With r²SCAN, we obtain for Nb4O9(O2) (P1) a volume per atom of 13.2 Å³ per atom.
Calculations on trigonal Ti2Rh5B5 (P3m1, No. 156) with r²SCAN yield a calculated Eg of 0.00 eV.
With r²SCAN, we obtain for cubic Ba4Mo3S7 (Fm-3m, No. 225) a ΔHf of -1.63 eV per atom.
With PBE0, we obtain for MgHfO3 (R3c) a total magnetic moment per atom of 0.00 Bohr magnetons per atom.
With GW (G0W0@r2SCAN), we obtain for monoclinic K2LiVO4 (C2/m, No. 12) a calculated Eg of 7.00 eV.
Calculations on monoclinic SnGeTe2 (P2_1/c, No. 14) with r2SCAN+rVV10 yield an elastic shear modulus of 15 GPa and a Young's modulus of 38 GPa.
With r2SCAN+rVV10, we obtain for monoclinic LiCa3AlAs2S2 (P2/m, No. 10) a D_calc of 3.13 g cm⁻³, an energy relative to competing phases of -18 meV atom⁻¹ and an E_coh per atom of 4.38 eV per atom.
Calculations on rhombohedral Na3Sc8Zr3S16 (R3m, No. 160) with GGA-PBEsol yield a total magnetic moment per atom of 0.00 Bohr magnetons per atom.
With r²SCAN, we obtain for tetragonal Th3Bi (P4/nmm, No. 129) a D_calc of 11.28 g cm⁻³, an energy relative to competing phases of 147 meV atom⁻¹, an E_coh per atom of 5.27 eV per atom and a density of states at the Fermi energy of 0.97 per eV per atom.
With HSE, we obtain for Bi2WO6 (C2/m) a calculated Eg of 3.20 eV.
With r²SCAN, we obtain for cubic Ni4ZnGa3 (Im-3m, No. 229) a D_calc of 8.94 g cm⁻³, an energy relative to competing phases of 21 meV atom⁻¹, an E_coh per atom of 3.93 eV per atom and a density of states at the Fermi energy of 0.48 per eV per atom.
Calculations on tetragonal LaSi2 (P4_2/mmc, No. 131) with r²SCAN yield an elastic shear modulus of 37 GPa and a Young's modulus of 96 GPa.
With r²SCAN, we obtain for the orthorhombic CoNi2B(001) surface (Pnma, No. 62) a surface energy per unit area of 2.42 J m-2.
With optB86b-vdW, we obtain for CsTiTa4Ru4Rh2Sb6 (P-3m1) a D_calc of 9.61 g cm⁻³, an energy relative to competing phases of 41 meV atom⁻¹ and a density of states at the Fermi energy of 0.16 per eV per atom.
With r²SCAN, we obtain for hexagonal WRe2Ni9 (P6_3/mmc, No. 194) an elastic shear modulus of 101 GPa and a Young's modulus of 268 GPa.
With r²SCAN, we obtain for triclinic AgPdF6 (P-1, No. 2) a total magnetic moment per atom of 0.12 Bohr magnetons per atom.
Calculations on orthorhombic Sr3BSbN2 (Pnma, No. 62) with r2SCAN+rVV10 yield a total magnetic moment per atom of 0.00 Bohr magnetons per atom.
Calculations on triclinic Ca5YWO5NF6 (P1, No. 1) with r2SCAN+rVV10 yield an EST(h⁺) of 0.85 eV and a self-trapped hole level depth of 2.24 eV.
Calculations on the (100) surface of Al23VTe12S24 (P1) with r²SCAN yield a surface energy per unit area of 0.54 J m-2.
With r²SCAN, we obtain for cubic BiBO3 (P2_13, No. 198) a high-frequency dielectric constant ε∞ (r2SCAN) of 2.55.
With r2SCAN+rVV10, we obtain for the trigonal BiSe2(10-11) surface (P-3m1, No. 164) a vacuum work function of 3.87 eV.
Calculations on trigonal Ba24HgZr5O36 (P-3, No. 147) with r2SCAN0 yield a ΔHf of -2.94 eV per atom.
With r2SCAN+rVV10, calibrated, we obtain for RbNaBa5Sc4Sn4 (I4mm) (element: Sn) a ¹¹⁹Sn Mössbauer isomer shift of 1.80 mm/s.
Calculations on cubic TiFeSn (F-43m, No. 216) with r²SCAN yield a volume per atom of 18.8 Å³ per atom. In the lab, it shows a volume of 21.14 Å³/atom (diffraction).